We ran DFT-PBEsol on zinc-blende GaP (F-43m) (biaxially strained by +1.6% in the (001) plane) and found that its crystal density is 4.095 g/cm3, its avg. NN distance rNN is 2.368 Å, its shortest Ga–neighbor distance in the first coordination shell is 2.368 Å, its longest Ga bond length in the first coordination shell is 2.368 Å and its lattice strain Δd/d0 of the (001) planes is -1.448 %. In the lab, unstrained GaP (zincblende, F-43m) shows a density of 4138 kg/m³ (298 K).

We ran DFT-PBEsol on NiAs-type NiTe (P6_3/mmc) and found that its crystal density is 8.743 g/cm3, its avg. NN distance rNN is 2.611 Å, its cell length a is 3.973 Å, its cell parameter along the c axis is 5.177 Å and its mean Te-site bond distance (CN = 6) is 2.634 Å. Experiment gives NiTe (P63/mmc) a density of 8.5 g/cm³ (NiAs type, X-ray density, X-ray powder diffraction) and a = 3.957, c = 5.354 Å (NiAs type).

We ran DFT-PBEsol on LiI (Fm-3m) (+1.5% biaxial strain in the (001) plane) and found that its crystal density is 4.233 g/cm3, its avg. NN distance rNN is 2.926 Å, its shortest I–neighbor distance in the first coordination shell is 2.926 Å, its longest I bond length in the first coordination shell is 2.995 Å and its lattice strain Δd/d0 of the (001) planes is -0.866 %. As measured, unstrained LiI (B1, Fm-3m) has a density of 4.06 g/cm³.

We ran DFT (r2SCAN) on rock-salt CdTe (Fm-3m) and found that its crystal density is 7.078 g/cm3, its avg. NN distance rNN is 3.042 Å, its cell length a is 6.084 Å and its shortest Cd nearest-neighbor distance is 3.042 Å. Experimentally, CdTe (cubic, F-43m) has a density of 5.86 g/cm³.

We ran DFT-PBEsol on TiSiC2 (P-4m2) and found that its crystal density is 3.556 g/cm3, its avg. NN distance rNN is 1.939 Å, its cell length a is 3.182 Å, its cell parameter along the c axis is 4.612 Å and its mean Ti-site bond distance (CN = 4) is 2.020 Å.

When zircon-type YAsO4 is calculated with DFT-PBEsol, the crystal density is 4.815 g/cm3, the avg. NN distance rNN is 1.805 Å, the cell length a is 7.064 Å, the cell parameter along the c axis is 6.298 Å and the mean nearest-neighbour (NN) distance of arsenic for a coordination number of 4 is 1.709 Å. When it is measured, the density is 4.85 g/cm³ (chernovite (zircon type)) and a = 7.044, c = 6.248 Å (zircon).

We ran DFT-PBEsol on NiTiSb (F-43m) and found that its crystal density is 7.483 g/cm3, its avg. NN distance rNN is 2.543 Å, its cell length a is 5.874 Å and its mean Ti-site bond distance (CN = 4) is 2.543 Å. In experiments on NiTiSb (F-43m), a = 5.878 Å (diffraction).

We ran DFT-PBEsol on Bi-V and found that its crystal density is 11.50 g/cm3, its avg. NN distance rNN is 3.397 Å, its cell length a is 3.922 Å and its shortest Bi nearest-neighbor distance is 3.397 Å. Measurements on Bi (A7, R-3m) find a density of 9.8 g/cm³ (293 K).

We ran DFT-PBEsol on wolframite InTaO4 (P2/c) and found that its crystal density is 8.222 g/cm3, its avg. NN distance rNN is 1.967 Å, its cell length a is 4.840 Å, its lattice parameter b is 5.809 Å, its cell parameter along the c axis is 5.169 Å and its β angle of the conventional unit cell is 91.27 degrees. In the lab, it shows a = 4.826, b = 5.775, c = 5.155 Å (wolframite, powder XRD, on the paper's own axes).

When MgZnTe2 (R3m) is calculated with DFT-PBEsol, the crystal density is 4.675 g/cm3, the avg. NN distance rNN is 2.671 Å, the cell length a is 4.407 Å, the cell parameter along the c axis is 21.85 Å and the mean Te-site bond distance (CN = 4) is 2.711 Å.

When fcc Ca (Fm-3m) is calculated with DFT-PBEsol, the crystal density is 1.639 g/cm3, the avg. NN distance rNN is 3.858 Å, the cell length a is 5.456 Å and the mean Ca-site bond distance (CN = 12) is 3.858 Å. In the lab, it shows a density of 1.55 g/cm³ (fc cubic, 293 K) and a = 5.582 Å (face-centered cubic, 298 K).

We ran DFT-PBEsol on ordered Sc0.25In0.75N (Pm-3m) and found that its crystal density is 7.532 g/cm3, its avg. NN distance rNN is 2.307 Å, its cell length a is 4.614 Å, its mean nearest-neighbour (NN) distance of scandium for a coordination number of 6 is 2.307 Å and its mean nearest-neighbour (NN) distance of indium for a coordination number of 6 is 2.307 Å.

We ran DFT-PBEsol on In2GaAs3 (I-4m2) and found that its crystal density is 5.507 g/cm3, its avg. NN distance rNN is 2.555 Å, its cell length a is 4.204 Å, its cell parameter along the c axis is 17.88 Å and its mean As-site bond distance (CN = 4) is 2.578 Å.

When Ru2NbAl (P4/mmm) is calculated with DFT-PBEsol, the crystal density is 9.304 g/cm3, the avg. NN distance rNN is 2.643 Å, the cell length a is 3.081 Å, the cell parameter along the c axis is 6.054 Å and the mean Al-site bond distance (CN = 8) is 2.633 Å.

When Ru2Si (P-62m) is calculated with DFT-PBEsol, the crystal density is 9.620 g/cm3, the avg. NN distance rNN is 2.355 Å, the cell length a is 6.034 Å, the cell parameter along the c axis is 3.781 Å and the average distance from the Ru site to its first coordination shell is 2.628 Å. In experiments on Ru2Si (orthorhombic, Pnma), the density is 9.75 g/cm³.

When PtCu3 (P-6m2) is calculated with DFT-PBEsol, the crystal density is 12.76 g/cm3, the avg. NN distance rNN is 2.537 Å, the cell length a is 2.632 Å, the cell parameter along the c axis is 8.369 Å and the mean Pt-site bond distance (CN = 12) is 2.650 Å.